formula & symmetry & system & functional & remark & result & experimental value \\
\hline
akimotoite (magnesium metasilicate) & - & at 6 GPa & PBEsol & - & theoretical band-gap energy 6.4 eV & MgSiO3 (enstatite, Pbca) at ambient pressure: band gap 8.8 eV (300 K, normal-incidence specular reflectance) \\
WC-type molybdenum monocarbide & - & - & PBE & - & in-plane ρ_0 × λ (⊥ c) 15.56 10⁻¹⁶ Ω m²; ρλ along the c-axis 18.96 10⁻¹⁶ Ω m² & - \\
AlCTi₂ MAX phase & - & +0.75% biaxial strain in the (0001) plane & SevenNet-l3i5 (machine-learned potential) & - & strain energy E_s 1.390 meV/atom; avg. in-plane stress (+ = tension) 2.110 GPa & - \\
NaCl-type lutetium monosulfide & - & -0.75% biaxial strain in the (001) plane & PBEsol & - & V/N 18 Å³ per atom & unstrained LuS (Fm-3m): volume 19.12 Å³/atom (diffraction) \\
3C-carborundum & - & at 3 GPa & Tersoff (force field) & - & V/N 10 Å³ per atom & SiC (F-43m) at ambient pressure: volume 10.35 Å³/atom (diffraction) \\
cubic plumbous fluoride & - & at 5 GPa & PBE0@PBE & - & theoretical band-gap energy 6.4 eV & PbF2 (CaF2 type, Fm-3m) at ambient pressure: band gap 5.0 eV (approximate) \\
AuGaLi₂ & F-43m & - & PET-OMAD-S (machine-learned potential) & - & arithmetic mean of the Voigt and Reuss shear moduli 28.89 GPa; modulus of elasticity (Hill average) 75.84 GPa; elastic stiffness constant C11 81.37 GPa; elastic stiffness constant C12 60.46 GPa; elastic stiffness constant C44 55.37 GPa; Poisson's ratio (Voigt–Reuss–Hill average) 0.313 & - \\
B2 NiGa & Pm-3m & - & LDA & - & density of states within about 0.2 eV of the Fermi energy 0.406 states/eV per atom; mean Fermi velocity ⟨v_F⟩ 7.292 10⁵ m/s & - \\
Nb3WAl2C2 & P3m1 & - & r²SCAN & - & elastic stiffness constant C33 318.1 GPa; elastic stiffness constant C44 153.7 GPa; Poisson's ratio (Voigt–Reuss–Hill average) 0.236; polycrystalline P-wave velocity 6.761 km/s; v_t (polycrystal) 3.974 km/s; Θ_D (elastic) 541.7 K & - \\
fcc copper & - & - & r²SCAN & - & electron-phonon mass enhancement parameter λ 0.125; electron MFP at 300 K 39.87 nm & electron–phonon coupling constant 0.08 (femtosecond pump-probe reflectivity) \\
Ti3Ru2Al & P4/mmm & - & PET-OMat-S (machine-learned potential) & - & heat of formation -0.6 eV atom⁻¹ & - \\
face-centered cubic lanthanum metal & - & -2% biaxial strain in the (001) plane & CHGNet 0.3.0 (machine-learned potential) & - & V/N 37 Å³ per atom & unstrained La (Fm-3m): volume 37.30 Å³/atom (diffraction) \\
ilmenite-type NaNbO3 & R-3 & - & PBEsol & - & elastic stiffness constant C44 28.33 GPa; ω_max(Γ) of the simulation cell 778.8 1/cm; Poisson's ratio (Voigt–Reuss–Hill average) 0.290; polycrystalline P-wave velocity 5.680 km/s; v_t (polycrystal) 3.087 km/s; Θ_D (elastic) 438.3 K & - \\
Ti3RuOs2 & P-3m1 & - & TPSS & - & V/N 15 Å³ per atom & - \\
α-MgH2 & P42/mnm & at 2.5 GPa & HSE06@PBE & - & theoretical band-gap energy 4.8 eV & - \\
RhO2 & P42/mnm & at 3 GPa & PBEsol & - & V/N 10 Å³ per atom & - \\
Cd₂SeTe & R3m & - & PET-OMAD-S (machine-learned potential) & - & elastic stiffness constant C44 11.26 GPa; Poisson's ratio (Voigt–Reuss–Hill average) 0.360; polycrystalline P-wave velocity 3.301 km/s; v_t (polycrystal) 1.545 km/s; Θ_D (elastic) 164.6 K & - \\
famatinite-type InGa3P4 & I-42m & - & optB88-vdW & - & theoretical band-gap energy 1.2 eV & - \\
TiV2CN2 & P-6m2 & - & PBEsol & - & magnetization M 0.2 μB/atom & - \\
wurtzite cadmium(II) telluride & P6₃mc & - & PBEsol on HSE06 bands + spin-orbit coupling & - & isotropic average of the electron mobility at T = 300 K 1284 cm²/(V s); basal-plane component of the electron mobility tensor at 300 K 1262 cm²/(V s); mobility of electrons parallel to the c axis at T = 300 K 1330 cm²/(V s); μ_h (300 K, directional average) 91.51 cm²/(V s); 300 K ab-plane hole mobility μ_h 102.9 cm²/(V s); 300 K hole mobility along the crystallographic c axis 68.72 cm²/(V s) & CdTe (F-43m): electron mobility 1050 cm²/(V s) (295 K), electron mobility 1000 cm²/(V s) (298 K); CdTe (phase not stated): electron mobility 1050 cm²/(V s) (300 K, pure material), hole mobility 100 cm²/(V s) (300 K, pure material); CdTe (zinc blende, F-43m): hole mobility 100 cm²/(V s) (approximate) \\
rock salt barium monotelluride & Fm-3m & +1% biaxial strain in the (110) plane & WC & doubtful & effective mass of electrons 0.36 m_e & - \\
L11 CuPt & R-3m & - & r²SCAN & doubtful & density of states within about 0.2 eV of the Fermi energy 0.390 states/eV per atom & - \\
GaIn₂N₃ & P-3m1 & - & PBEsol & - & elastic stiffness constant C33 387.5 GPa; elastic stiffness constant C44 102.5 GPa; Poisson's ratio (Voigt–Reuss–Hill average) 0.288; polycrystalline P-wave velocity 6.221 km/s; v_t (polycrystal) 3.396 km/s; Θ_D (elastic) 499.4 K & - \\
hcp metallic silver & - & started as hcp & PET-OMAD-S (machine-learned potential) & - & Θ_D (elastic) 255.2 K & Ag (phase not stated): Debye temperature 225 K (limit as T approaches 0 K) \\